First-principles data

[DFT (PBE)] RhCuAl2 (space group P4/mmm, No. 123): average volume per atom = 13.5 Å3/atom
[PET-OMat-S (machine-learned potential)] Ba2TiSnO6 (space group Fm-3m, No. 225), under biaxial strain of -2.4% in the (001) plane: average volume per atom = 13.5 Å3/atom
[r2SCAN meta-GGA] InGaAsBi (space group Cm, No. 8): average volume per atom = 30.1 Å3/atom
[DFT (PBEsol)] PdNiGeSi (space group Pmn21, No. 31), under biaxial strain of -1% in the (001) plane: average volume per atom = 13.8 Å3/atom
[optB88-vdW] Ni2Bi2S3Se3 (space group R3): average volume per atom = 23.2 Å3/atom
[r²SCAN+rVV10] ZrHf2SSe5 (space group P3m1, No. 156): average volume per atom = 24.9 Å3/atom
[DFT (PBEsol)] V2SeS (space group Pmmn, No. 59), under biaxial strain of +1.6% in the (010) plane: average volume per atom = 14.4 Å3/atom
[r2SCAN meta-GGA] K2CuSbBr6 (space group Fm-3m, No. 225): average volume per atom = 31.6 Å3/atom
[DFT (PBE)] WC-type NbN: average volume per atom = 10.9 Å3/atom [observed: volume 10.44 Å³/atom (diffraction)]
[DFT (PBE)] Er3CrRh2 (space group Fd-3m): average volume per atom = 20.5 Å3/atom
[DFT (PBE)] GeSi2N4 (space group Pm, No. 6), +1% [010] uniaxial strain: average volume per atom = 11.3 Å3/atom
[DFT (PBEsol)] L12 ScPt3 (space group Pm-3m, No. 221): average volume per atom = 15.4 Å3/atom [observed: volume 15.50 Å³/atom (diffraction)]
[MACE-MPA-0 (machine-learned potential)] L10 TiGa (space group P4/mmm, No. 123), -1.2% [001] uniaxial strain: average volume per atom = 15.7 Å3/atom
[PET-OMat-S (machine-learned potential)] CaCN2 (space group R-3m, No. 166), -1.2% [11-20] uniaxial strain: average volume per atom = 14.8 Å3/atom [observed: unstrained CaCN2 (R-3m): volume 14.54 Å³/atom (diffraction)]
[DFT-LDA] orthorhombic BaI2 (space group Pnma, No. 62): average volume per atom = 38.7 Å3/atom [observed: volume 42.18 Å³/atom (diffraction)]
[DFT-LDA] Ga3AsSb2 (space group P3m1, No. 156), +3.6% [1-100] uniaxial strain: average volume per atom = 26.4 Å3/atom